Calculated properties

Crystal; Space group; System; Method; Remark; Result; expt.
CsAsSeS5; P1; -; r2SCAN+rVV10; -; formation energy from the elements -0.40 eV/atom; -
NiGa2O4; P4122; -; HSE06; -; calculated band gap E_g 3.34 eV; NiGa2O4 (alloy, Fd-3m): band gap 3.8 eV (film, spectroscopic ellipsometry)
NdTiO2N; P2_12_12_1, no. 19; -; HSE06+D3; 4f moments left out; net magnetization 0.00 μB per atom; -
K11Zr24N36; P-31m; (11-20) surface; r²SCAN; -; surface energy σ 1.68 J m-2; -
ZrBi2; Pnma, no. 62; -; r²SCAN; -; calculated band gap E_g 0.00 eV; -
Ni17Ga6O26; P1, no. 1; -; r2SCAN+U; -; "ρ 6.49 g cm⁻³; energy relative to competing phases 49 meV atom⁻¹"; -
zinc metavanadate (ZnV2O6); Cmce, no. 64; -; DD-RSH-CAM with spin-orbit coupling; -; calculated band gap E_g 5.06 eV; ZnV2O6 (C2/m): band gap 2.09 eV (powder, diffuse reflectance)
Ba16Cu7ThHfTe7O48; Amm2, no. 38; -; r2SCAN+U; the magnetic order is undecided; "maximum on-site magnetic moment 0.73 μB; saturation magnetic polarisation J_s 0.03 T; ferromagnetic stabilization energy relative to the lowest competing magnetic order -8 meV per magnetic atom"; -
NaPd6Ag; P6_3/mmc, no. 194; carbon at an interstitial site; r²SCAN; -; "binding energy (BE) of one additional C atom 0.11 eV; ΔV on adding one C atom 9.0 Å³"; -
ordered Ga1.75Al0.25O3(0001) surface; R-3, no. 148; -; r2SCAN+rVV10; -; ionization potential 6.95 eV; -
Ta2WMo2O14; P1, no. 1; -; r2SCAN+rVV10; -; "modulus of rigidity (G) 37 GPa; E 80 GPa"; -
Cs2Cu2TiSiO6(010) surface; P2/c, no. 13; -; r2SCAN+rVV10; -; "semi-local DFT ionization potential (IP) 1.72 eV; E_vac − E_CBM (semilocal DFT) 0.19 eV"; -
vanadium dioxyfluoride (VO2F); P2/c, no. 13; (110) surface; r2SCAN+rVV10; -; surface energy σ 0.23 J m-2; -
La2Ta2O7Br2; C2/m; -; r2SCAN, with faces that a learned potential relaxed and DFT didn't; -; E_form of a 5 nm particle from MLFF-relaxed slabs not re-relaxed in DFT -3.052 eV/atom; -
ScInHfO5(011) surface; Pnma, no. 62; -; r²SCAN; -; surface energy σ 0.64 J m-2; -
Ca3TbAu2As4; R-3m, no. 166; -; r²SCAN; -; formation energy from the elements -1.20 eV/atom; -